| Formula | Space group | System | Method | V/N [Å^3/atom] | experiment |
|---|---|---|---|---|---|
| Ge3Sb4 | #159 | - | DFT (LDA) | 29.8 | - |
| tantalum dioxyfluoride | #123 | -0.75% [110] uniaxial strain | PET-OMAD-S (machine-learned potential) | 15.1 | - |
| Ca2ZrTiO6 | I4/m | - | MACE-MPA-0 (machine-learned potential) | 12.6 | - |
| In3AsSb2 | Imm2 | - | DFT-PBEsol | 32.4 | - |
| PtPdNi2 | C2/m | -2% uniaxial strain along [100] | SevenNet-l3i5 (machine-learned potential) | 13.4 | - |
| Hf3ZrO8 (hafnium zirconium oxide) | #115 | (100) plane strained biaxially by +0.8% | PET-MAD-S 1.6 (machine-learned potential) | 11.3 | - |
| titanium disulfide | #225 | at 4 GPa | MACE-MPA-0 (machine-learned potential) | 17.0 | TiS2 (C2/m) at ambient pressure: volume 39.12 Å³/atom (diffraction) |
| Li8PbO6 | R-3 | at 2.5 GPa | LAK | 9.1 | Li8PbO6 (R-3) at ambient pressure: volume 9.24 Å³/atom (diffraction) |
| K3NaCrCl6 (potassium sodium chromium chloride) | #166 | - | PET-OMat-S (machine-learned potential) | 30.1 | - |
| CdCO | #24 | (001) plane strained biaxially by +2% | DFT-PBE | 18.2 | - |
| PNbS4 | #82 | (001) plane strained biaxially by -2% | SevenNet-l3i5 (machine-learned potential) | 27.1 | - |
| Cs2PNO6 | #6 | (100) plane strained biaxially by -1% | DFT-PBEsol | 22.2 | - |
| Ba2SnTiO6 (barium tin titanium oxide) | #123 | at 3 GPa | PET-OMat-S (machine-learned potential) | 13.6 | - |
| Ga2AlAs3 (gallium aluminum arsenide) | #44 | +1.6% [010] uniaxial strain | GFN1-xTB (tight binding) | 23.4 | - |
| SnSi4C5 | R3m | - | DFT (LDA) | 11.2 | - |
| rock-salt rubidium bromide | - | (110) plane strained biaxially by -1.5% | DFT-PBE | 42.4 | unstrained RbBr (Fm-3m): volume 40.65 Å³/atom (diffraction) |
| titanium tetrachloride | #13 | (001) plane strained biaxially by -1.6% | rev-vdW-DF2 | 24.2 | unstrained TiCl4 (P21/c): volume 29.62 Å³/atom (150 K, diffraction) |
| Ti2CrN3 (titanium chromium nitride) | #71 | - | DFT-PBEsol | 9.0 | - |
| LaLuAl2O6 (lanthanum lutetium aluminum oxide) | #123 | - | r2SCAN+rVV10 | 10.2 | - |
| V4CN3 | #65 | - | DFT-r2SCAN | 8.8 | - |
| Pt2Ni2SiGe3 | #6 | (001) plane strained biaxially by +2% | MACE-MPA-0 (machine-learned potential) | 15.1 | - |
| Ba2RuNbO6 | P4/mmm | +3% biaxial strain in the (110) plane | SevenNet-l3i5 (machine-learned potential) | 14.4 | - |
| Ga5Al2PAs6 | #160 | - | GFN1-xTB (tight binding) | 23.1 | - |
| PbNbVO6 (lead niobium vanadium oxide) | #146 | - | PBE+U | 13.8 | - |